DFT results

Calculations on the (110) surface of vacancy-ordered double perovskite Cs2PtBr6 [Fm-3m] (15.0 Å film) with PBE0@PBE yield a calculated band-gap energy of 3.1 eV. Measurements on bulk Cs2PtBr6 (Fm-3m) find an optical gap of 1.88 eV (powder).

Calculations on a sheet of ordered GeAs0.5P0.5 [Cm, #8] (1 layer) with PBE0@PBE yield a calculated band-gap energy of 2.8 eV.

Calculations on YNbO4 [P2_1, #4] with PBE0@PBE yield a calculated band-gap energy of 5.3 eV. When YNbO4 (C2/c) is measured, the band gap is 4.1 eV.

With DFT-PBE, we obtain for the (110) surface of CrVO4-III (9.3 Å film) a calculated band-gap energy of 0.2 eV. In experiments on bulk CrVO4 (orthorhombic CrVO4-type (phase III), Cmcm), the band gap is 2.62 eV (powder, 300 K, optical absorption).

With HSE06@PBE, we obtain for monoclinic ZrO2 [P2_1/c, #14] a calculated band-gap energy of 5.6 eV. When it is measured, the band gap is 5.5 eV.

With DFT-PBEsol, we obtain for the (311) surface of Cu (10.8 Å film) a calculated band-gap energy of 0.0 eV. In experiments on bulk Cu (Fm-3m), the band gap is 0 eV (a metal, no gap).

With HSE06@PBE, we obtain for a sheet of GeSe a calculated band-gap energy of 1.7 eV.

Calculations on a sheet of InS [P6_3/mmc, #194] (2 layers) with PBE0@PBE yield a calculated band-gap energy of 2.8 eV. When bulk InS (β, orthorhombic, Pnnm) is measured, the band gap is 2.07 eV (indirect).